Simulation summary

trigonal CsSbO3 (P-31c) / rev-vdW-DF2 / calculated energy band gap: 2.53 eV
trigonal Bi2SrO6 (P-31m) / HSE06 hybrid DFT / calculated energy band gap: 2.80 eV [observed: optical gap = 2.0 eV (diffuse reflectance)]
cubic Rb2Ge2O3 (I2_13) / r2SCAN meta-GGA / calculated energy band gap: 2.05 eV
orthorhombic PbPdHf (Amm2) / r2SCAN+rVV10 / calculated energy band gap: 0.00 eV
orthorhombic BiPb3O4I (Cmcm) / HSE06+D3 / calculated energy band gap: 2.37 eV
tetragonal SnNi5CsSe2 (P4/mmm) / DFT (PBE) / calculated energy band gap: 0.00 eV
Be4TeSe3 (P-43m) / HSE06 hybrid DFT / calculated energy band gap: 2.81 eV
monoclinic BiTlSb2O8 (C2) / HSE06 hybrid DFT / calculated energy band gap: 2.48 eV
rhombohedral strontium orthoborate (R-3c) / DD-r2SCANH with spin-orbit coupling / calculated energy band gap: 8.15 eV
orthorhombic GaScBa2O5 (Cmcm) / r2SCAN meta-GGA / calculated energy band gap: 3.83 eV
orthorhombic InBa2SbSe5 (Cmc2_1) / HSE06 hybrid DFT / calculated energy band gap: 1.48 eV [observed: band gap = 1.92 eV (powder)]
trigonal Th2LiTe3 (P-3m1) / r2SCAN+rVV10 / calculated energy band gap: 0.00 eV
ilmenite-type MnZnO3 / r2SCAN+U / calculated energy band gap: 2.07 eV
orthorhombic BiTlMg (Pnma) / r2SCAN meta-GGA / calculated energy band gap: 0.30 eV
tetragonal Ga2TeSe2 (I4_1md) / HSE06+D3 / calculated energy band gap: 2.42 eV
ZnIn2Se4 (Pmm2) / HSE06 hybrid DFT / calculated energy band gap: 1.04 eV [observed: ZnIn2Se4 (defect chalcopyrite, I-4): band gap = 1.82 eV (photoelectric)]
tetragonal VNa2KO4 (I-42m) / r2SCAN meta-GGA / calculated energy band gap: 4.32 eV
tetragonal Au3Sc2 (I4/mmm) / r2SCAN meta-GGA / calculated energy band gap: 0.00 eV
tetragonal ZnBa2AsN (P4/mmm) / r2SCAN+rVV10 / calculated energy band gap: 0.00 eV
trigonal AlNdTeO6 (P312) / DFT (PBEsol) (remark: 4f levels left out) / calculated energy band gap: 3.48 eV
Ca5ZnO6 (C2/m) / r2SCAN meta-GGA / calculated energy band gap: 4.18 eV
O3-ScNaO2 / DD-r2SCANH / calculated energy band gap: 7.26 eV
OsAl3 (P42/mnm) / r2SCAN meta-GGA / calculated energy band gap: 0.59 eV
trigonal ScLiCs2Br6 (P-3m1) / r2SCAN+rVV10 / calculated energy band gap: 3.48 eV
rhombohedral ThI2F2 (R-3m) / HSE06 hybrid DFT / calculated energy band gap: 3.68 eV
orthorhombic CdNa2S2 (Ibam) / HSE06 hybrid DFT / calculated energy band gap: 2.73 eV
rhombohedral lead hafnate (R3c) / DD-r2SCANH with spin-orbit coupling / calculated energy band gap: 4.34 eV [observed: PbHfO3 (perovskite, Pbam): band gap = 3.4 eV (optical measurement)]
tetragonal InMg2KCl6 (P4/mmm) / DD-RSH-CAM with spin-orbit coupling / calculated energy band gap: 6.15 eV
hexagonal Mo3Cs2As3 (P-6m2), without spin polarization / r2SCAN+rVV10 / calculated energy band gap: 0.00 eV
hexagonal boron nitride (P6_3/mmc) / HSE06 hybrid DFT / calculated energy band gap: 4.76 eV [observed: band gap = 6.4 eV (hexagonal, approximate)]
monoclinic lead chromate oxide (C2/m) / HSE06 hybrid DFT / calculated energy band gap: 2.47 eV [observed: Pb2CrO5 (C2/m): band gap = 2.2 eV (film, spectral photoconductivity)]
monoclinic MoBiO4Cl (C2/m) / HSE06+D3 / calculated energy band gap: 2.47 eV